First-principles data

CoB4O7 in Cmcm, spins alternating (001) planes
functional: PBEsol
average volume per atom: 7.5 Å³/atom

Cd5Cu in P4/mmm
functional: PET-OMAD-S (machine-learned potential)
average volume per atom: 18.8 Å³/atom

delta-AuSn in P6_3/mmc, hexagonal
functional: OFR2
average volume per atom: 22.6 Å³/atom
lab value: volume 22.35 Å³/atom (diffraction)

ZrIr2SiGe in I4mm
functional: PBEsol
average volume per atom: 15.8 Å³/atom

InNiSn in F-43m, cubic
functional: LDA
average volume per atom: 18.6 Å³/atom

AsBaLi2P in I4mm, tetragonal
functional: SCAN
average volume per atom: 21.2 Å³/atom

kesterite-type Cu2S4SnZn, uniaxially strained by -1.2% along [110]
functional: MACE-MPA-0+D3(BJ) (machine-learned potential)
average volume per atom: 19.5 Å³/atom
lab value: unstrained Cu2S4SnZn (I-4): volume 20.02 Å³/atom (293 K, diffraction)

Ga3AlPAs3 in P3m1
functional: BLYP
average volume per atom: 24.5 Å³/atom

HfNbF6 in Fm-3m, -1% biaxial strain in the (111) plane
functional: CHGNet 0.3.0 (machine-learned potential)
average volume per atom: 19.0 Å³/atom

IrO6Ru2 in P-3m1, trigonal, +0.8% isotropic strain within the (0001) plane
functional: r2SCAN
average volume per atom: 9.5 Å³/atom

C5FeO5 in C2/c, monoclinic, under 0.5 GPa pressure
functional: rVV10
average volume per atom: 14.6 Å³/atom
lab value: C5FeO5 (C2/c) at ambient pressure: volume 16.01 Å³/atom (diffraction)

Cl2Yb in P-3m1, trigonal
functional: r²SCAN+D3(BJ)
average volume per atom: 27.1 Å³/atom
lab value: Cl2Yb (Pbca): volume 25.61 Å³/atom (diffraction)

CoSi2 in C2/m, monoclinic
functional: PET-OMat-S (machine-learned potential)
average volume per atom: 12.7 Å³/atom
lab value: CoSi2 (Fm-3m): volume 12.87 Å³/atom (diffraction)

L12 Pd3Ti, -3% isotropic strain within the (111) plane
functional: MEAM (force field)
average volume per atom: 14.4 Å³/atom
lab value: unstrained Pd3Ti (Pm-3m): volume 13.94 Å³/atom (diffraction)

Al2As3In4N3 in P3m1, trigonal, under 3 GPa pressure
functional: PET-MAD-S 1.6 (machine-learned potential)
average volume per atom: 19.0 Å³/atom

Li2GeSe3 in Imm2
functional: r2SCAN
average volume per atom: 23.5 Å³/atom

InPTeZn in R3m, rhombohedral
functional: optPBE-vdW
average volume per atom: 28.3 Å³/atom

α-O7V2Zn2 in C2/c, monoclinic, under 1.5 GPa pressure
functional: PBEsol
average volume per atom: 12.9 Å³/atom
lab value: O7V2Zn2 (C2/m) at ambient pressure: volume 12.71 Å³/atom (diffraction)

C30H20 in P-1, triclinic, under 2 GPa pressure
functional: r²SCAN+D4
remark: doubtful: the cell isn't fully relaxed
average volume per atom: 8.6 Å³/atom

Co3Cu4Pt in P2/m, monoclinic
functional: PET-OMat-S (machine-learned potential)
average volume per atom: 12.1 Å³/atom

AgAlO2 in Pna21, +1% uniaxial strain along [010]
functional: r2SCAN
average volume per atom: 12.8 Å³/atom
lab value: unstrained AgAlO2 (Pna21): volume 12.73 Å³/atom (diffraction)

O8Ta2VW in P3m1, trigonal
functional: r²SCAN+rVV10
average volume per atom: 11.6 Å³/atom

Mg2O4Ti in I4/mmm, tetragonal
functional: PBEsol
average volume per atom: 11.0 Å³/atom

FeCo2Ni2Pt in Amm2, Amm2 order with 57% unlike pairs
functional: r2SCAN
average volume per atom: 11.7 Å³/atom

Al3GaMn4Nb4Ni4 in P-43m, cubic
functional: LDA
average volume per atom: 12.7 Å³/atom

Ba2O6SnTi in Fm-3m, cubic
functional: r2SCAN
average volume per atom: 13.4 Å³/atom

HSScSe in Cmc2_1, orthorhombic, +3% isotropic strain within the (010) plane
functional: r²SCAN+D3(BJ)
average volume per atom: 22.3 Å³/atom

HP1-S2Si
functional: MACE-MPA-0+D3(BJ) (machine-learned potential)
average volume per atom: 23.2 Å³/atom
lab value: S2Si (I-42d): volume 21.34 Å³/atom (diffraction)

Ag3Co3Al in R3m, no spin
functional: PBEsol
average volume per atom: 13.4 Å³/atom

Br2Cl2RbY in R3m, rhombohedral
functional: PBEsol
average volume per atom: 31.1 Å³/atom

Co3Pt in I4/mmm, tetragonal
functional: PET-OMat-S (machine-learned potential)
average volume per atom: 11.5 Å³/atom

MoCl6 in P-31m, at 0.5 GPa
functional: r²SCAN+D3(BJ)
average volume per atom: 23.8 Å³/atom